Calculated properties

Q: What does PET-OMAD-S (machine-learned potential) give for Cu2InGa4 in #12 (-3% equibiaxial strain in (100))?
A: The V/N is 16.5 Å³ per atom.

Task: estimate the PET-OMat-S (machine-learned potential) result for CrCo6Sn in #123 (remark: without LO-TO splitting).
Answer: highest phonon wavenumber at q = 0 (without LO–TO splitting) 274 1/cm

Task: estimate the r2SCAN result for Cu2ZnGeTe3Se in #8 (ordered, space group P1, 50% unlike pairs).
Answer: energy difference ΔE with respect to the Cm arrangement having 50% dissimilar-atom pairs 0.130 meV per atom

Task: estimate the LDA result for GaN in #42 (remark: doubtful: it relaxed to a cell whose proportions differ from the given one's by over 8%).
Answer: V/N 12.9 Å³ per atom
In the lab, GaN (P63mc) shows a volume of 11.52 Å³/atom (diffraction).

Task: estimate the PBEsol result for PdCoNi4 in #47.
Answer: lattice constant a 2.530 Å, lattice parameter b 3.486 Å, unit-cell parameter c 7.590 Å, calculated density 9.924 g/cm³ and ⟨d_NN⟩ 2.423 Å

Q: What does mTASK give for Al7PAs2Sb4 in #160 (under 4 GPa pressure)?
A: The m_e* is 0.33 m_0.

Task: estimate the optB88-vdW result for C7H4BrNS in #4 (under 1.5 GPa pressure).
Answer: direction-averaged hole mass m_h (harmonic mean) 3.098 m_0

Task: estimate the r2SCAN result for Au2Ag2In in #15.
Answer: density of states N(E) averaged over approximately E_F ± 0.2 eV 0.302 states/eV per atom